Calculated properties

According to r²SCAN+rVV10, O3-type sodium chromium disulfide has a maximum atom-resolved spin moment of 2.815 Bohr magnetons. Experiment gives it an ordered moment of 3 μB (O3-type layered, rhombohedral, for Cr, quoted experimental value). At the LDA level, the ScBSe3(100) surface (I-4m2, tetragonal) (3.6 Å thick film) shows an EA of 4.9 eV.